First-principles data

According to GGA-PBE, GeSi7 [P-43m] (-2.4% biaxial strain in the (001) plane) has an atomic volume of 20 Å^3/atom. At the MACE-MPA-0 (machine-learned potential) level, Co₂PBr [P-6m2, #187] (biaxial ε∥ = -1%, (0001) plane) (remark: without LO-TO splitting) shows a highest phonon wavenumber at q = 0 (without LO–TO splitting) of 270 cm-1. According to HSE06@PBE, AlGe₂TaO₆ [P4/mmm, #123] (under 5 GPa pressure) has a theoretical bandgap energy of 2.4 eV. According to GGA-PBEsol, MgLa₂ZrO₆ [P2₁/c, #14] (under uniaxial strain of +1.5% in the [100] direction) has an E_strain of 1.718 meV per atom and a tension-positive uniaxial stress of 3.002 GPa. At the GGA-PBE level, B2 NiAl [Pm-3m] (-0.8% biaxial strain in the (110) plane) shows an atomic volume of 12 Å^3/atom. In the lab, unstrained NiAl (Pm-3m) shows a volume of 11.96 Å³/atom (diffraction). According to r²SCAN, Pb₂HfTiO₆ [I4mm, #107] (biaxial ε∥ = -1%, (100) plane) has a unit cell dimension c of 8.152 Å, a theoretical density of 9.339 g/cm^3, an average nearest-neighbour interatomic distance of 2.065 Å, a minimum first-shell distance around Hf of 1.956 Å, a distance from Hf to its farthest first-shell neighbor of 2.231 Å and a lattice strain perpendicular to the (100) planes of 0.705 %. At the GGA-PBEsol level, RhIrO₄ [Pmn2₁, #31] (under uniaxial strain of +2.25% in the [100] direction) shows an atomic volume of 11 Å^3/atom. At the SCAN level, a 2D sheet of ZrSnS₂Se₂ (biaxial strain ε∥ = +1.5%) (remark: doubtful) shows a VBM depth below vacuum of 6.3 eV. According to MACE-MPA-0 (machine-learned potential), Ru₂CoNiSi₈ [R3m, #160] has an atomic volume of 14 Å^3/atom. According to rVV10, Ge₂Y₂Te₅ [P-3m1, #164] (remark: without LO-TO splitting) has a highest phonon wavenumber at q = 0 (without LO–TO splitting) of 181 cm-1. At the r²SCAN level, TiNiSi₂ [P4/mmm, #123] (biaxial ε∥ = +3%, (001) plane) shows an atomic volume of 13 Å^3/atom. At the rev-vdW-DF2 level, NiSe [P4/nmm, #129] shows a density of states within about 0.2 eV of the Fermi energy of 1.135 states/eV per atom and an average Fermi velocity of 3.020 10⁵ m/s. According to GGA-PBE, cubic TiC has an atomic volume of 10 Å^3/atom. Experimentally, it has a volume of 10.13 Å³/atom (diffraction). At the GGA-PBEsol level, MgAl₂ZrO₆ [Imm2, #44] shows a lattice parameter a of 5.133 Å, a unit-cell edge length b of 7.446 Å, a unit cell dimension c of 4.974 Å, a theoretical density of 4.638 g/cm^3 and an average nearest-neighbour interatomic distance of 1.909 Å. According to DFT-LDA, tetragonal PbTiO₃ [P4mm, #99] (biaxial ε∥ = +0.8%, (001) plane) has an E_strain of 1.299 meV per atom and an average in-plane normal stress (+ tensile, − compressive) of 2.260 GPa. According to PET-OMAD-S (machine-learned potential), a 2D sheet of MoSe₂ (uniaxial strain of +2% in the sheet plane, transverse to the shortest primitive vector) (remark: without LO-TO splitting) has a highest phonon wavenumber at q = 0 (without LO–TO splitting) of 354 cm-1. At the GGA-PBE level, YInN2 [R-3m] (on the lattice of ScInN2) shows a theoretical bandgap energy of 2.1 eV. At the r²SCAN level, Sr2HfPbO6 [Fm-3m] (on the lattice of Sr2TiPbO6) (remark: doubtful) shows a direction-averaged hole mass mh (harmonic mean) of 0.625 mₑ. At the GLLB-SC level, ordered In₀.₂₅Ga₀.₇₅Se [Cm, #8] (biaxial ε∥ = -0.8%, (100) plane) shows a direction-averaged hole mass mh (harmonic mean) of 0.316 mₑ. At the PET-OMat-S+D3(BJ) (machine-learned potential) level, BaCl2 [P-62m] shows a G_Hill of 15.06 GPa, an E_Hill of 39.63 GPa, an elastic stiffness constant C11 of 56.89 GPa, an elastic stiffness constant C12 of 29.75 GPa, an elastic stiffness constant C13 of 24.75 GPa and an elastic stiffness constant C33 of 51.00 GPa. At the HSE06@PBE level, AgGaTe₂ [I-42d, #122] shows a theoretical minimum direct band gap of 1.068 eV. In experiments on it, the band gap is 1.32 eV (chalcopyrite, 300 K). At the r2SCAN+D3(BJ) level, ordered Zr₀.₅Ti₀.₅Se₂ [P2/m, #10] (remark: doubtful: the gap is so narrow that the bands may be crossed or inverted) shows a theoretical bandgap energy of 0.0 eV. At the GGA-PBE level, GaAl₂AsSb₂ [P3m1, #156] shows a formation energy of -0.2 eV atom⁻¹. According to GGA-PBEsol, cubic ZrN (biaxial ε∥ = -1.2%, (001) plane) has a density of states within about 0.2 eV of the Fermi energy of 0.320 states/eV per atom, an average Fermi velocity of 10.38 10⁵ m/s, an E_strain of 7.471 meV per atom and an average in-plane normal stress (+ tensile, − compressive) of -8.436 GPa.